Q: What does LDA give for Mg2PrCu9 (space group P63/mmc)?
A: The calculated density is 7.673 g cm⁻³, the average nearest-neighbor distance is 2.518 Å, the unit cell dimension a is 4.913 Å, the unit-cell parameter c is 15.77 Å and the average nearest-neighbor distance at the 20-coordinate Pr site is 3.098 Å.
In experiments on it, a = 5.04, c = 16.26 Å (hexagonal, ordered CeNi3-derived, 300 K, powder x-ray diffraction).

Q: What does GGA-PBEsol give for Sr₃HfSnO₇ (space group I4mm, tetragonal)?
A: The calculated density is 6.484 g cm⁻³, the average nearest-neighbor distance is 2.166 Å, the unit cell dimension a is 4.084 Å, the unit-cell parameter c is 20.64 Å and the average nearest-neighbor distance at the 6-coordinate Sn site is 2.042 Å.

Q: What does GGA-PBEsol give for Y5GaN6 (space group P-6m2)?
A: The calculated density is 5.180 g cm⁻³, the average nearest-neighbor distance is 2.249 Å, the unit cell dimension a is 3.940 Å, the unit-cell parameter c is 14.27 Å and the average nearest-neighbor distance at the 4-coordinate Y site is 2.294 Å.

Task: estimate the GGA-PBE result for La₂AlLuO₆ (space group P3m1, trigonal).
Answer: calculated density 6.727 g cm⁻³, average nearest-neighbor distance 2.184 Å, unit cell dimension a 3.709 Å, unit-cell parameter c 11.93 Å and average nearest-neighbor distance at the 4-coordinate Al site 2.054 Å

Q: What does GGA-PBEsol give for CsCl-type CaCd?
A: The calculated density is 4.721 g cm⁻³, the average nearest-neighbor distance is 3.266 Å, the unit cell dimension a is 3.771 Å and the average nearest-neighbor distance at the 10-coordinate Cd site is 3.367 Å.
In the lab, it shows a = 3.83 Å (bcc).

Task: estimate the rev-vdW-DF2 result for orthorhombic germanium monosulfide.
Answer: calculated density 4.137 g cm⁻³, average nearest-neighbor distance 2.459 Å, unit cell dimension a 10.62 Å, cell parameter along the b axis 3.687 Å, unit-cell parameter c 4.293 Å and average nearest-neighbor distance at the 3-coordinate Ge site 2.464 Å
As measured, it has a density of 4.24 g/cm³ (single crystal, 298 K) and a = 10.481, b = 3.646, c = 4.299 Å (diffraction, on the paper's own axes).

Q: What does LDA give for Cu2CdO4 (space group Fd-3m)?
A: The calculated density is 6.595 g cm⁻³, the average nearest-neighbor distance is 1.992 Å, the unit cell dimension a is 8.487 Å and the closest interatomic contact involving copper is 1.970 Å.

Q: What does GGA-PBEsol give for Ni4GeSi (space group P-6)?
A: The calculated density is 8.335 g cm⁻³, the average nearest-neighbor distance is 2.335 Å, the unit cell dimension a is 6.436 Å, the unit-cell parameter c is 5.590 Å and the d_avg (Ni site to first-shell neighbours) is 2.471 Å.

Task: estimate the PBE+D3(BJ) result for BiVAs₂Br₂ (space group Pmm2, orthorhombic).
Answer: calculated density 5.934 g cm⁻³, average nearest-neighbor distance 2.590 Å, unit cell dimension a 3.512 Å, cell parameter along the b axis 15.59 Å, unit-cell parameter c 5.821 Å and average nearest-neighbor distance at the 4-coordinate As site 2.825 Å

Q: What does GGA-PBE give for Sc2GaBi3 (space group P-6m2)?
A: The calculated density is 7.540 g cm⁻³, the average nearest-neighbor distance is 2.996 Å, the unit cell dimension a is 4.662 Å, the unit-cell parameter c is 9.204 Å and the average nearest-neighbor distance at the 8-coordinate Ga site is 3.086 Å.

Q: What does GGA-PBEsol give for FePdB2 (space group I-4m2)?
A: The calculated density is 8.545 g cm⁻³, the average nearest-neighbor distance is 1.987 Å, the unit cell dimension a is 3.042 Å, the unit-cell parameter c is 15.44 Å and the average nearest-neighbor distance at the 7-coordinate Pd site is 2.334 Å.

Task: estimate the GGA-PBE result for MoP (molybdenum phosphide) (space group P6₃/mmc, hexagonal).
Answer: calculated density 7.244 g cm⁻³, average nearest-neighbor distance 2.464 Å, unit cell dimension a 3.230 Å, unit-cell parameter c 6.440 Å and average nearest-neighbor distance at the 6-coordinate P site 2.464 Å
As measured, MoP (P-6m2) has a density of 7.34 g/cm³.

Q: What does GGA-PBE give for SrSn₃Te₄ (space group Pm3̄m, cubic)?
A: The calculated density is 5.771 g cm⁻³, the average nearest-neighbor distance is 3.250 Å, the unit cell dimension a is 6.499 Å and the average nearest-neighbor distance at the 6-coordinate Sr site is 3.250 Å.

Q: What does rev-vdW-DF2 give for GeBi₂Sb₂Se₇ (space group P3̄m1, trigonal)?
A: The calculated density is 6.587 g cm⁻³, the average nearest-neighbor distance is 2.864 Å, the unit cell dimension a is 4.094 Å, the unit-cell parameter c is 22.35 Å and the d_avg (Se site to first-shell neighbours) is 2.926 Å.

Q: What does GGA-PBE give for MgCdIn₄O₈ (space group F4̄3m, cubic)?
A: The calculated density is 6.175 g cm⁻³, the average nearest-neighbor distance is 2.159 Å, the unit cell dimension a is 9.200 Å and the average nearest-neighbor distance at the 6-coordinate In site is 2.215 Å.

Task: estimate the rev-vdW-DF2 result for Ge2SbBiTe5 (space group P3m1).
Answer: calculated density 6.697 g cm⁻³, average nearest-neighbor distance 3.017 Å, unit cell dimension a 4.302 Å, unit-cell parameter c 17.23 Å and average nearest-neighbor distance at the 6-coordinate Bi site 3.166 Å

Task: estimate the GGA-PBEsol result for B1 sodium chloride.
Answer: calculated density 2.216 g cm⁻³, average nearest-neighbor distance 2.798 Å, unit cell dimension a 5.595 Å and average nearest-neighbor distance at the 6-coordinate Na site 2.798 Å
As measured, it has a density of 2.165 g/cm³ (printed as relative density) and a = 5.63 Å (X-ray diffraction).

Q: What does GGA-PBE give for Ga₂Al₂NP₃ (space group Fmm2, orthorhombic)?
A: The calculated density is 3.478 g cm⁻³ and the average nearest-neighbor distance is 2.128 Å.

Task: estimate the GGA-PBE result for RbTl2Bi (space group Fm-3m) (-0.8% biaxial strain in the (001) plane).
Answer: calculated density 8.232 g cm⁻³, average nearest-neighbor distance 3.585 Å, shortest center-to-vertex distance in the Bi coordination polyhedron 3.585 Å, distance from bismuth to the furthest atom in its first coordination sphere 3.585 Å and relative change in the (001) interplanar spacing 1.129 %

Q: What does GGA-PBEsol give for LiSn₂As₂ (space group R3̄m, rhombohedral)?
A: The calculated density is 5.739 g cm⁻³, the average nearest-neighbor distance is 2.714 Å, the unit cell dimension a is 3.987 Å, the unit-cell parameter c is 24.85 Å and the average nearest-neighbor distance at the 6-coordinate Li site is 2.779 Å.

Q: What does GGA-PBEsol give for WGeO₄ (space group Cmmm, orthorhombic)?
A: The calculated density is 8.620 g cm⁻³, the average nearest-neighbor distance is 1.908 Å, the unit cell dimension a is 6.505 Å, the cell parameter along the b axis is 6.761 Å, the unit-cell parameter c is 2.808 Å and the average nearest-neighbor distance at the 6-coordinate W site is 2.020 Å.

Q: What does r²SCAN give for CdInGaTe₄ (space group P222, orthorhombic)?
A: The calculated density is 5.539 g cm⁻³, the average nearest-neighbor distance is 2.705 Å, the unit cell dimension a is 6.024 Å, the cell parameter along the b axis is 6.268 Å, the unit-cell parameter c is 6.410 Å and the average nearest-neighbor distance at the 3-coordinate Te site is 2.771 Å.

Q: What does GGA-PBE give for SnOS (space group P2₁3, cubic)?
A: The calculated density is 5.658 g cm⁻³, the unit cell dimension a is 5.807 Å and the average nearest-neighbor distance at the 3-coordinate Sn site is 2.141 Å.
In experiments on SnOS (phase not stated), the density is 5.31 g/cm³ (experimental, not X-ray).

Q: What does r2SCAN+rVV10 give for Ga₄GeTe₇ (space group P3̄m1, trigonal)?
A: The calculated density is 6.318 g cm⁻³, the average nearest-neighbor distance is 2.775 Å, the unit cell dimension a is 4.029 Å, the unit-cell parameter c is 23.27 Å and the average nearest-neighbor distance at the 6-coordinate Ga site is 2.866 Å.